Calculations on t-LaVO4 with r2SCAN yield an average volume per atom of 15 A^3/atom. Experiment gives LaVO4 (P21/c) a volume of 13.91 Å³/atom (diffraction). Calculations on KBiS2 [#227] with r2SCAN+rVV10 yield a calculated direct gap Eg^dir of 1.96 eV. In experiments on KBiS2 (alloy, Fm-3m), the band gap is 1.23 eV (diffuse reflectance). With r2SCAN, we obtain for Ca3CuGa2P3S [R-3m] a net spin moment of 0.0 μ_B/atom. Calculations on orthorhombic LaBO3 with r2SCAN+rVV10 yield a crystallographic density Dx of 5.37 g/cm^3, a decomposition energy ΔEd (compound minus competing phases) of -81 meV/atom and a cohesive energy of 7.18 eV atom⁻¹. In the lab, LaBO3 (high-temperature monoclinic, P21/m) shows a density of 5.06 g/cm³ (directly measured density). With r2SCAN, we obtain for CaTi7N8 [Fm-3m] a net spin moment of 0.0 μ_B/atom. Calculations on the (11-20) surface of Sn2SeS [R3m] with r2SCAN+rVV10 (remark: perhaps lowered by a distortion) yield a γ_surf of 0.3 J m-2. Calculations on Tl2HfO3 [#147] with r2SCAN+rVV10 yield a calculated band gap Eg of 1.7 eV. With r2SCAN, we obtain for LaScS2 [#166] a surface energy of the most stable facet and termination of 0.61 J m-2 and an electron work function for the energetically most favorable surface orientation and termination of 2.40 eV. Calculations on a (120)-oriented Bi2TiO5 surface [#1] with r2SCAN (remark: perhaps lowered by a distortion) yield a γ_surf of 1.0 J m-2. With r2SCAN+rVV10, we obtain for interstitial Ag in Cd2In8SnSe3S13 [R3m] (remark: may include the filling of a band) a binding energy of a single interstitial Ag atom of 0.06 eV. Calculations on K2SnS3 [P-1] with PBEsol yield a crystallographic density Dx of 2.76 g/cm^3 and a decomposition energy ΔEd (compound minus competing phases) of 1 meV/atom. Calculations on Mg9Co3Ga4O9 [P4/mmm] with r2SCAN yield a formation energy of -2.1 eV atom⁻¹. With r2SCAN, we obtain for a H_{i} center in Al2Si2O7 [#14] a binding energy of a single interstitial H atom of -2.76 eV, a volume change on inserting one H atom of 3.0 Å³ and a change in the cell's net magnetic moment due to a single hydrogen interstitial of 1 μ_B. Calculations on a (0001)-oriented SrCa3GeSi surface [#166] with the study of adsorption in HSE06 (starting from r2SCAN's structures) yield an O adsorption energy (HSE06) of -0.53 eV, a S adsorption energy (HSE06) of -1.96 eV and a HSE06 adsorption energy difference ΔE_O* − ΔE_S* of 1.43 eV. Calculations on Ag18TcOI4F16 [#10] with r2SCAN yield an average volume per atom of 17 A^3/atom. Calculations on Ba2LuNbO6 [#225] with G0W0 from r2SCAN (with r2SCAN's spin-orbit coupling added) yield a calculated lowest direct G₀W₀ quasiparticle gap including SOC of 4.74 eV and a calculated minimum direct gap minus fundamental gap from G0W0 with spin-orbit coupling of 0.02 eV.